Q: What does HSE06 give for the (112̄0) AgBiS₂ surface (R3̄m) (4.1 Å thick film)?
A: The theoretical Eg^dir is 3.110 eV.

Q: What does HSE06@PBE give for the (110) surface of LiZnN (F-43m) (5.2 Å film)?
A: The theoretical Eg^dir is 1.644 eV.
As measured, bulk LiZnN (F-43m) has a band gap of 1.91 eV (at an unstated temperature).

Task: estimate the HSE06 result for the (100) Na₂BiSbO₄ surface (C2) (14.7 Å thick film).
Answer: theoretical Eg^dir 2.377 eV

Task: estimate the HSE06@PBE result for the (110) 3C-SiC surface (H-terminated 6.2 Å slab).
Answer: theoretical Eg^dir 3.439 eV
In experiments on bulk SiC (cubic, F-43m), the smallest direct gap is 6.0 eV (300 K).

Task: estimate the HSE06@PBE result for the (100) polar orthorhombic HfO₂ surface (Pca2₁) (10.4 Å thick film).
Answer: theoretical Eg^dir 5.998 eV
In the lab, bulk HfO2 (phase not stated) shows a smallest direct gap of 5.9 eV.

Task: estimate the PBE0@PBE result for the (010) ordered Cd₀.₆Hg₀.₂Zn₀.₂Te surface (Cm) (6.8 Å thick film).
Answer: theoretical Eg^dir 2.793 eV

Task: estimate the PBE+D3(BJ) result for SnF4 (I4/mmm).
Answer: theoretical Eg^dir 3.288 eV

Task: estimate the HSE06@PBE result for the (100) surface of In2GaP3 (Imm2) (6.0 Å film).
Answer: theoretical Eg^dir 1.607 eV

Task: estimate the HSE06 result for the (101̄0) B₆N₃As₂P surface (P31m) (13.4 Å thick film).
Answer: theoretical Eg^dir 1.149 eV

Task: estimate the LAK result for the (010) ordered Sn₀.₅Si₀.₅O₂ surface (Pc) (5.3 Å thick film).
Answer: theoretical Eg^dir 3.579 eV

Q: What does HSE06 give for a 2D form of ordered Zr₀.₅Ti₀.₅PCl (Pm) (N = 3 layers) (remark: doubtful: the run may have ended in a false, metastable or unconverged electronic or spin state)?
A: The theoretical Eg^dir is 1.176 eV.

Q: What does HSE06@PBE give for Ge2SiN4 (P21/m)?
A: The theoretical Eg^dir is 4.466 eV.

Q: What does HSE06@PBE give for beta-Ge₃N₄ (P6₃/m)?
A: The theoretical Eg^dir is 3.297 eV.

Task: estimate the LDA result for the (010) SnGeSi₄ surface (Imm2) (H-terminated 6.0 Å slab).
Answer: theoretical Eg^dir 1.002 eV

Q: What does HSE06@PBE give for a sheet of Sb4SSe3Te2 (Cm) (2 layers)?
A: The theoretical Eg^dir is 0.652 eV.

Task: estimate the PBE0@PBE result for the (100) Li₃GaAl₂O₆ surface (C2/m) (13.0 Å thick film).
Answer: theoretical Eg^dir 4.906 eV